DFT results

AsBaFMg, film with its surfaces parallel to the (100) planes, ca. 11 Å thick, in the ordered crystal's own setting, outermost As sites occupied by P | HSE | calculated band gap 2.0 eV
rock-salt GaTe (Fm-3m, cubic), (110) slab, thickness t = 10.2 Å | LDA | calculated band gap 0.0 eV [experiment: bulk GaTe (C2/m): band gap 1.66 eV (298 K)]
orthorhombic perovskite GaO3Y | HSE03+SOC | calculated band gap 5.6 eV
F4O2Rb2Te, film with its surfaces parallel to the (110) planes, t_film ≈ 10 Å, surface ∥ parent {10-10}_hex, K replacing the outermost Rb | HISS | calculated band gap 6.1 eV
FSSm (P4/nmm, tetragonal), (100) slab, thickness t = 7.7 Å | GGA-PBEsol | calculated band gap 0.0 eV [experiment: bulk FSSm (P4/nmm): band gap 2.53 eV (optical absorption edge)]
As3Cu2SbSn2 (C2, monoclinic) | vdW-DF2 | calculated band gap 0.0 eV
Bi2In3Sr2 (C2/m, monoclinic), (110) slab, thickness t = 14.2 Å | HSE | calculated band gap 0.0 eV
MgRhPdZn (F-43m), (110) surface, 6.4 Å film | HISS+SOC | calculated band gap 0.0 eV
ClCs2F (P4/mmm, tetragonal) | WC | calculated band gap 4.8 eV
FeIr3Ru, film with its surfaces parallel to the (001) planes, ca. 10 Å thick, in the ordered crystal's own setting, outermost Ir sites occupied by Pt | r²SCAN (remark: doubtful) | calculated band gap 0.0 eV
AuIn4Ni2, film with its surfaces parallel to the (10-11) planes, ≈7-Å-thick layer, indices in the ordered crystal's lattice basis | HSE | calculated band gap 0.0 eV
CuMg3Sc4 (P4/mmm, tetragonal) | r2SCAN+D3(BJ) | calculated band gap 0.0 eV
ZnTe (Pmmn), (010) surface, 19.8 Å film | HSE | calculated band gap 2.3 eV [experiment: bulk ZnTe (cubic, F-43m): band gap 2.26 eV (300 K)]
As2O6Ra (P-31m, trigonal), (10-11) slab, thickness t = 7.0 Å | HISS | calculated band gap 6.0 eV
Cd2HgS2Te6Zn5 (Amm2, orthorhombic) | r²SCAN | calculated band gap 1.1 eV
AgCo2Nb4 (Cmmm, orthorhombic) | r²SCAN | calculated band gap 0.0 eV